DFT results

Formula	Space group	System	Theory	Remark	Result	measured
EuRh$_{3}$Ge$_{7}$	R-3c	-	PBE+U	-	largest local magnetic moment (spin contribution) 6.690 μ_B	-
KAlZr$_{2}$O$_{6}$	Amm2	-	SevenNet-0 (machine-learned potential)	-	min. optical phonon freq. at Γ (imag. as negative) 75.75 cm-1	-
Mo$_{2}$SSe$_{2}$Te	P3m1	ordered P3m1 structure with 27% unlike-atom pairs	r²SCAN+D3(BJ)	-	energy per atom referenced to the P3m1-ordered phase with 31% unlike pairs -2.630 meV per atom	-
Si$_{3}$C$_{2}$Ge	P3m1	-	GGA-PBE	-	volume 13.2 Å3/atom	-
GaAl2N3	P3m1	P3m1 order with 33% unlike pairs	GGA-PBEsol	-	E$_{form}$ -1.22 eV atom⁻¹	-
Ir$_{2}$CoAl	P3m1	-	revTPSS	doubtful	net spin moment 0.32 μB per atom	-
half-Heusler LuPtBi	F-43m	-	GGA-PBEsol	-	volume 23.7 Å3/atom	-
Ca$_{2}$SrP$_{2}$O$_{8}$	R-3m	-	r²SCAN	-	volume 11.8 Å3/atom	-
tetragonal HfH$_{2}$	-	-	GGA-PBEsol	-	density of states within about 0.2 eV of the Fermi energy 0.165 states/eV per atom; average Fermi velocity 5.156 10⁵ m/s	-
Ge7Si5	Cm	-	GGA-PBEsol	-	cell length a 14.64 Å; length of lattice vector b 3.933 Å; lattice parameter c 9.393 Å; theoretical density 4.146 g cm⁻³; average nearest-neighbor distance ⟨d$_{NN}$⟩ 2.391 Å; conventional unit-cell parameter β 106.0 °	-
GaAlAsSb	R3m	-	r²SCAN	doubtful	CBM effective mass 0.22 m_e	-
Zn$_{3}$In$_{2}$GeO$_{8}$	Cm	-	DFT-LDA	-	CBM effective mass 0.18 m_e	-
MgCdSSe	P3m1	+2.4% [11-20] uniaxial strain	PBEsol+D3(BJ)	-	CBM effective mass 0.16 m_e	-
Fe2BSb	P21	+0.75% biaxial strain in the (001) plane	GGA-PBE	-	density of states within about 0.2 eV of the Fermi energy 0.659 states/eV per atom; spin polarization near E$_{F}$ -39.67 %; largest local magnetic moment (spin contribution) 2.320 μ_B; E$_{strain}$ 0.848 meV per atom; average in-plane stress (tensile positive) 1.349 GPa	-
ZrSSe	C2/m	same cell size and shape as SnSSe	r²SCAN+rVV10	-	hole effective mass m$_{h}$* harmonically averaged over directions 0.372 m_e	-
TaSbO$_{5}$	I4mm	at p = 10 GPa	GGA-PBEsol	-	calculated lowest direct band-gap energy E$_{dir}$ 2.168 eV	-
trigonal BaSi$_{2}$	P-3m1	+1.5% [11-20]/[0001] shear strain	GGA-PBE	-	average nearest-neighbor distance ⟨d$_{NN}$⟩ 2.724 Å; minimum first-shell coordination distance d$_{min}$ of Ba 3.286 Å; distance from Ba to its farthest first-shell neighbor 3.332 Å	-
Ga$_{6}$N$_{5}$As	R32	-	r²SCAN+rVV10	doubtful	lattice parameter c 19.00 Å	-
CsPbBrCl2	P4/mmm	-1% biaxial strain in the (100) plane	GGA-PBEsol	-	calculated band gap 1.37 eV	unstrained CsPbBrCl2 (alloy, Pnma): band gap = 2.88 eV
In$_{2}$AlAs$_{2}$Sb	Imm2	(010) biaxial strain, ε$_{∥}$ = +2.4%, ε$_{⊥}$ = 0	GGA-PBE	-	E$_{strain}$ 11.88 meV per atom; average in-plane stress (tensile positive) 2.504 GPa	-
SnSSe	P3m1	-	HSE03	-	calculated lowest direct band-gap energy E$_{dir}$ 1.419 eV	-
Co$_{2}$Ag$_{2}$In$_{3}$Al$_{3}$	Pm	-	SCAN	doubtful	density of states within about 0.2 eV of the Fermi energy 0.297 states/eV per atom	-
GeSi$_{11}$	Cm	(001) biaxial strain, ε = +1.2%	HSE06@PBE	-	calculated band gap 0.99 eV	-
NaMg	Pmmn	-	GGA-PBEsol	-	min. optical phonon freq. at Γ (imag. as negative) 70.50 cm-1	-